Computed values

formula	symmetry	case	experiment	theory	remark	electron affinity (EA) [eV]
rhombohedral GaInSe₂	R3m, #160	two-dimensional crystal, thickness 1 layer	-	PBE0@PBE	doubtful	3.63
MgO₂Zn	-	(001)-oriented film, thickness: approx. 11 Å	-	WC	-	3.10
In3AlGa2P3As3	P31m	(10-10) surface, 12.3 Å film	-	r²SCAN	-	3.81
CsRbGa2S4	C2	(100) surface, 10.6 Å film	-	PBE	-	2.61
orthorhombic O₄PbSn₃	Amm2, #38	two-dimensional crystal, thickness 1 layer	-	PBE+D3(BJ)	doubtful	2.71
(112̄0)-oriented hexagonal diyttrium dioxide sulfide surface	P3̄m1, #164	film 7.5 angstroms in thickness	-	HSE06@PBE	-	1.54
(110)-oriented monoclinic Pb₂SSe surface	P2/m, #10	film 11.0 angstroms in thickness	-	LDA	-	4.22
γ-indium(II) selenide	-	two-dimensional crystal, thickness 1 layer	InSe (layered, R3m): electron affinity = 4.45 eV (few layers)	PBE+D3	-	4.38